Mg2RhAgSb2 (space group P-42m)
functional: r²SCAN+rVV10
modulus of rigidity (G): 29 GPa
modulus of elasticity in tension: 77 GPa

LaCo4B (space group P6/mmm), compare: mixture
functional: LDA against the same mixture relaxed again
LDA energy relative to the mixture of competing phases: -4 meV per atom

CuAl2PN4 (space group I-42m)
functional: DD-RSH-CAM with spin-orbit coupling
calculated DD-RSH-CAM Eg(min. direct) − Eg(fundamental): 1.12 eV

TaV2O6 (space group P1)
functional: a search for hops corrected in HSE06 (with a learned potential, which alone relaxed some or all structures)
HSE06 3D percolation barrier for interstitial H migration: 1.26 eV

β-stannous sulfide (space group Cmcm)
functional: hybrid DFT (HSE06)
calculated E_gap: 0.56 eV
experiment: SnS (herzenbergite, Pnma): band gap 1.1 eV (indirect)

UZrN2 (space group R-3m)
functional: DFT (r2SCAN)
D_calc: 11.11 g/cm^3
decomposition energy ΔEd (compound minus competing phases): -27 meV per atom
cohesion energy: 6.97 eV per atom
total DOS at the Fermi energy: 0.37 per eV per atom

NbAs2 (space group C2/m), (20-1) surface
functional: DFT (r2SCAN)
electron work function: 4.99 eV

NaSc6HfTa2C6Cl6 (space group C2/m), (001) surface
functional: DFT (r2SCAN)
surface energy per unit area: 0.28 J m-2

K5As4 (space group P21/c)
functional: r²SCAN+rVV10
remark: the magnetic order is undecided
largest local moment: 0.05 Bohr magnetons
Js: 0.04 T
absolute value of the spin polarization at EF: 26 %

Ti2NbB4 (space group Imm2)
functional: DFT (r2SCAN)
enthalpy of formation: -0.98 eV per atom

RaBa3O4 (space group Pm-3m)
functional: DFT (LDA)
net magnetic moment μ: 0.00 μB/atom

Nb3W2Si3C (space group C2/m)
functional: r²SCAN+rVV10
atomic volume: 14.0 Å³ per atom

sulvanite-type copper tantalum telluride, element: Cu
functional: r²SCAN+rVV10
avg. E_bind per interstitial Cu atom: -0.76 eV
volume increase of the Cu-filled structure relative to the unfilled host: 1.6 %
copper atoms accommodated per host formula unit: 4

TaMo7PdAu3 (space group C2/m)
functional: DFT (r2SCAN)
atomic volume: 16.2 Å³ per atom

LaZrN2 (space group R-3m)
functional: r²SCAN+rVV10
weighted surface energy γ̄ (Wulff shape): 1.33 J m-2
area fraction of the dominant facet family in the Wulff shape: 93 %
flatness of the equilibrium crystal shape: 1
crystal elongation from the Wulff construction: 1.04
sphericity of the Wulff shape: 0.83
E_form (5 nm NP): -1.666 eV per atom

Ga3SbS6 (space group R3)
functional: r²SCAN+rVV10
D_calc: 3.56 g/cm^3
decomposition energy ΔEd (compound minus competing phases): 88 meV per atom
cohesion energy: 3.62 eV per atom

ThTeS (space group Pnma)
functional: DFT (r2SCAN)
atomic volume: 26.6 Å³ per atom

Cd2Be3Se4S (space group P1)
functional: r²SCAN+rVV10
atomic volume: 20.3 Å³ per atom

Fe3Si (triiron silicide) (space group P63/mmc)
functional: DFT (r2SCAN)
atomic volume: 11.4 Å³ per atom
experiment: Fe3Si (Fm-3m): volume 11.24 Å³/atom (diffraction)

Rb2NaRuBr6 (space group C2/m)
functional: r²SCAN+rVV10
enthalpy of formation: -1.32 eV per atom

Sn2Cl3F5 (space group C2/c)
functional: DFT (r2SCAN)
enthalpy of formation: -2.06 eV per atom

AgPbBiO2Te (space group P4/nmm)
functional: r²SCAN+rVV10
bulk modulus: 52 GPa

Cs2RbIn2AlSe6 (space group I4/mcm)
functional: r²SCAN+rVV10
bulk modulus: 26 GPa

Sr2MnTiO6 (space group P4/mmm), neutral oxygen vacancy (V_O), μ_O at the O-rich limit
functional: DFT (PBEsol)
formation enthalpy: 2.79 eV

TaIrSn (space group F-43m)
functional: the study of doping limits (r²SCAN, against HSE06's band edges)
p-type dopability limit above the valence band edge: -0.06 eV
n-type Fermi-level pinning position below the conduction band edge: -0.16 eV

Ba2MnPt2 (space group P-3m1)
functional: r²SCAN+rVV10
atomic volume: 32.4 Å³ per atom

YAgO2 (space group I41/amd)
functional: DFT (r2SCAN)
calculated E_gap: 2.43 eV

Sc2PtIn (space group Fm-3m)
functional: DFT (r2SCAN)
bulk modulus: 109 GPa

TaCoNi2 (space group I4/mmm)
functional: DFT (r2SCAN)
D_calc: 12.29 g/cm^3
decomposition energy ΔEd (compound minus competing phases): 39 meV per atom
cohesion energy: 5.73 eV per atom
total DOS at the Fermi energy: 0.40 per eV per atom

Ac3MgIr (space group Cmcm)
functional: r²SCAN+rVV10
enthalpy of formation: -0.35 eV per atom

tetragonal potassium metaniobate, (100) surface, against: water
functional: r²SCAN+rVV10
remark: about 1.8 eV more on a face of like energy; a learned potential puts a cut that couldn't be used 0.21 J/m² lower
semi-local DFT ionization potential (IP): 4.92 eV
electron affinity at the semilocal level: 2.92 eV

PbHfO4 (space group P21212), (001) surface, on: anion
functional: DFT (r2SCAN)
H adsorption energy at an anion site: -1.69 eV